Simulation summary

hexagonal CdMo3O8Zn (P63mc) | r2SCAN+U | bulk modulus: 173 GPa
cubic Os2SnTi (Fm-3m), temperature: 300 | Boltzmann equation in PET-MAD, on a structure that the potential relaxed and DFT didn't | share of the lattice thermal conductivity that is tunnelling between modes at 300 K by the Boltzmann equation in a learned potential: 0.49 % | share of the heat-carrying phonons' scattering that is by four-phonon collisions at 300 K by the Boltzmann equation in a learned potential: 4.8 % | free path beyond which half of the heat is carried at 300 K by the Boltzmann equation in a learned potential: 47.9 nm | lattice thermal conductivity along a at 300 K by the Boltzmann equation in a learned potential: 25.90 W/(m K) | lattice thermal conductivity along b at 300 K by the Boltzmann equation in a learned potential: 25.90 W/(m K) | lattice thermal conductivity along c at 300 K by the Boltzmann equation in a learned potential: 25.90 W/(m K)
CsCuPTeSe2 (P21/c) | DFT (r2SCAN) | computed band gap: 1.3 eV
triclinic I4NbO2Ta (P1) | r2SCAN+D4 | bulk modulus: 33 GPa
tetragonal H2Ni3Se (P4/nmm) | DFT (r2SCAN) | energy of formation: -0.1 eV per atom
Ag2AuSn5P6 (I-42m) | r2SCANh | net moment: 0.0 μB per atom
rhombohedral Cd2STe (R3m) | DFT (r2SCAN) | net moment: 0.0 μB per atom
rock-salt GeSe (Fm-3m) | DFT (r2SCAN) | energy of formation: -0.1 eV per atom [experiment: GeSe (Pnma): formation enthalpy -50.3 kJ/mol, or -0.261 eV/atom (298.15 K, fluorine combustion calorimetry)]
hexagonal AlO3Tl (P63/mmc), temperature: 300, bands: hse06, carriers: electrons, doping: 19 | strained cells' levels (r2SCAN, without spin-orbit coupling) | electrons' deformation potential: 5.6 eV
hexagonal Al6GaSb7 (P63) | DFT (r2SCAN) | energy of formation: -0.3 eV per atom
YZr3B8 (P6/mmm), spin-orbit: if heavy | DFT (r2SCAN) | resistivity at 300 K of a square wire 8 nm wide in r2SCAN, with any correction for spin-orbit coupling: 27.6 μΩ cm
orthorhombic Ga3N6Na (Pmn21) | HSE06, on the structure from r2SCAN, of the electrons alone, at long wavelengths | birefringence in HSE06: 0.075 | refractive index in HSE06: 2.021
kyanite-type Al2GeO5 (P-1) | hybrid DFT (HSE06) | volume: 10 Å³ per atom
orthorhombic AlInO3 (Pnma) | DFT (r2SCAN) | density: 5.31 g/cm³ | energy above competing phases: 19 meV/atom | cohesive energy: 5.46 eV/atom
tetragonal O6SiTeZn (P42nm) | DD-r2SCANH with spin-orbit coupling | excess of the least direct gap over the band gap by DD-r2SCANH: 0.00 eV
tetragonal Ni3PtZn4 (I4/mmm) | phonons alone in r2SCAN, at 300 K | mean free path of electrons at 300 K in r2SCAN: 27.2 nm
tetragonal HN13O4Sc18 (P4/mmm) | DFT (r2SCAN) | density: 4.32 g/cm³ | energy above competing phases: 24 meV/atom | cohesive energy: 6.49 eV/atom | states at Fermi level: 0.25 per eV per atom
monoclinic IrLa2O6 (P21/c) | DFT (r2SCAN) (remark: without scattering by spins) | lattice thermal conductivity along a at 300 K by the Boltzmann equation in r2SCAN: 2.79 W/(m K) | lattice thermal conductivity along b at 300 K by the Boltzmann equation in r2SCAN: 3.59 W/(m K) | lattice thermal conductivity along c at 300 K by the Boltzmann equation in r2SCAN: 2.86 W/(m K) | mean lattice thermal conductivity with one isotope of each element at 300 K by the Boltzmann equation in r2SCAN: 3.08 W/(m K) | lattice thermal conductivity in its best direction at 300 K by the Boltzmann equation in r2SCAN: 3.59 W/(m K)
tetragonal BiIn4Sn2 (I4/mmm) | DFT (r2SCAN) | spin polarisation of the current, negative for the minority spin: 0.00 % | lowest plasma frequency of any direction: 6.29 eV | highest plasma frequency of any direction: 7.97 eV | resistivity times mean free path: 10.6 10⁻¹⁶ Ω m² | resistivity times mean free path, along the best axis: 9.3 10⁻¹⁶ Ω m² | resistivity times mean free path, along the worst axis: 15.0 10⁻¹⁶ Ω m²
lambda-O5Ta2 (Pbam) | hybrid DFT (HSE06) | computed least direct gap: 3.77 eV | density: 8.53 g/cm³ | energy above competing phases: 22 meV/atom [experiment: O5Ta2 (Amm2): band gap 4.0 eV (powder, diffuse reflectance); O5Ta2 (rhombic): density 8.2 g/cm³]
rhombohedral AlCoSi6 (R-3), (10-11) face, no spin | DFT (r2SCAN) | surface energy: 1.3 J/m²
La5Ni2B2N5 (I4/mmm) | Meep, on r2SCAN | wire-grid extinction ratio at 248 nm: 24.9 dB | wire-grid transmittance at 248 nm: 49 %
rhombohedral C6Hf3Ta7 (R-3m) | DFT (r2SCAN) | net moment: 0.0 μB per atom
monoclinic Al3GaTe6 (Pm) | DFT (r2SCAN) | computed band gap: 0.9 eV